DFT results

CuLa3GeSe7 (#173), geometry optimized at the r²SCAN+rVV10 level; CAM-B3LYP; calculated direct gap Eg^dir 4.85 eV; vs expt.: band gap = 2.0 eV (hexagonal, approximate value)
ScTbO3 (#62); MS2; V/N 12.2 Å³ per atom; vs expt.: volume = 12.39 Å³/atom (diffraction)
V2Ba2Te2O11 (#11); HSE06, corrected for spin-orbit coupling; formation enthalpy -2.20 eV atom⁻¹
Sr-åkermanite (Sr2MgSi2O7) (P-421m); GGA-PBEsol; V/N 13.7 Å³ per atom; vs expt.: volume = 13.81 Å³/atom (293 K, diffraction)
AlTa4C3 (#194); MS2; orientation-averaged shear modulus G 159 GPa; E_iso 394 GPa; isotropic transverse contraction ratio 0.242; C11 485 GPa; C12 142 GPa; C13 149 GPa; vs expt.: shear modulus = 132 GPa (β, 413 MAX phase), Young's modulus = 324 GPa (β, 413 MAX phase), Poisson's ratio = 0.23 (β)
KAsSe2 (#9); optB86b-vdW; V/N 30.3 Å³ per atom; vs expt.: KAsSe2 (P1): volume = 30.79 Å³/atom (diffraction)
Ta2NiS5 (Cmcm); r²SCAN+rVV10; V/N 19.7 Å³ per atom
MgB4 (#62); vdW-DF-cx; length of lattice vector a 5.456 Å; b-axis lattice constant 4.399 Å; c lattice constant 7.461 Å; vs expt.: a = 5.464, b = 4.428, c = 7.472 Å (diffraction, on the paper's own axes)
K2Si4O9 wadeite; RPBE; V/N 13.0 Å³ per atom; vs expt.: volume = 12.00 Å³/atom (diffraction)
antifluorite Na2S (#225); PBE0; calculated energy gap 4.19 eV
Mg3Sb2 (P-3m1), on the r2SCAN+rVV10 structure; G0W0@HSE06; calculated energy gap 0.97 eV; vs expt.: band gap = 0.82 eV (hexagonal)
ZrSe3 (#11), geometry optimized at the r²SCAN+rVV10 level; r²SCAN+rVV10 with independent particles and r²SCAN+rVV10's gap (remark: at long wavelengths); refraction index 3.26; Δn 0.673
PbFCl-type SrClF; r²SCAN; E_coh 4.91 eV atom⁻¹
Bi2O2Se (#139); r²SCAN+rVV10; V/N 18.3 Å³ per atom; vs expt.: volume = 18.49 Å³/atom (diffraction)
spinel MoNa2O4; GGA-PBEsol; V/N 13.4 Å³ per atom; vs expt.: volume = 13.50 Å³/atom (298 K, diffraction)
MnBaO3 (#186), after r2SCAN+U structural relaxation; G0W0@HSE06 with spin-orbit coupling; calculated energy gap 4.62 eV
inverse spinel Fe2MgO4 (#74), r2SCAN+D3 geometry; HSE (remark: D3 may have made this false; on the structure from r²SCAN+D3); electronic dielectric constant 4.69
kyawthuite (BiSbO4); r²SCAN+rVV10; formation enthalpy -1.59 eV atom⁻¹
C15 Al2Ca (#227); r²SCANh; V/N 21.3 Å³ per atom; vs expt.: volume = 21.49 Å³/atom (diffraction)
Rh2O3 (R-3c), on the r2SCAN structure; G0W0@PBE; calculated direct gap Eg^dir 1.44 eV; vs expt.: Rh2O3 (III, Pbca): band gap = 1.2 eV
WCa3O6 (#14); rVV10; length of lattice vector a 5.569 Å; b-axis lattice constant 5.855 Å; c lattice constant 9.765 Å; interaxial angle β 124.42 degrees; vs expt.: a = 5.546, b = 5.809 Å (powder X-ray diffraction, on the paper's own axes)
B32 InLi; PBE+D3; length of lattice vector a 6.750 Å; vs expt.: a = 6.801 Å (NaTl type, 300 K, neutron diffraction)
NbInO4 (#13); vdW-DF2; formation enthalpy -2.51 eV atom⁻¹
hcp Mg (#194); vdW-DF-cx; K0 35 GPa; vs expt.: bulk modulus = 34.6 GPa (single crystal, from single-crystal elastic constants)
chalcopyrite FeCuS2; r²SCAN+D3 (remark: D3 may have made this false); P-wave velocity 5.32 km s⁻¹; transverse sound speed cT 2.47 km s⁻¹; Debye temperature θD 316 K; vs expt.: longitudinal speed of sound = 4.72 km/s (tetragonal chalcopyrite, ceramic, 300 K, ultrasonic 5 MHz transducer), transverse speed of sound = 2.536 km/s (tetragonal chalcopyrite, ceramic, 300 K, ultrasonic 5 MHz transducer), Debye temperature = 319 K (tetragonal chalcopyrite, ceramic, 300 K, from elastic constants, derived from ultrasonic sound velocities)
Li2MoO3(TeO3) (P21/c); r²SCANh; length of lattice vector a 5.366 Å; b-axis lattice constant 13.048 Å; c lattice constant 8.410 Å; interaxial angle β 124.50 degrees
Pb2VO2(SeO3)2Cl (P21); SCAN; formation enthalpy -1.47 eV atom⁻¹
K2Te (Fm-3m); RPBE; formation enthalpy -1.04 eV atom⁻¹
antiferroelectric KCN; vdW-DF-cx, Reuss's bound, as under hydrostatic pressure; K0 15 GPa; vs expt.: KCN (NaCl type, Fm-3m): bulk modulus = 14.3 GPa
CdK3B5O10 (#14), structure from r2SCAN relaxation; DD-r²SCANH with r²SCAN's spin-orbit coupling; calculated energy gap 8.15 eV
β-GeS2; MS2; length of lattice vector a 6.768 Å; b-axis lattice constant 16.302 Å; c lattice constant 12.547 Å; interaxial angle β 91.13 degrees; vs expt.: a = 6.695, b = 16.037, c = 11.423 Å (monoclinic layered, single crystal, 300 K, single-crystal X-ray diffraction, on the paper's own axes)
hexagonal CdS; r²SCANh (remark: of the electrons alone, at long wavelengths); refraction index 2.26; Δn 0.0154; vs expt.: refractive index = 2.5 (average index), size of the birefringence = 0.023 (hexagonal, at 589 nm)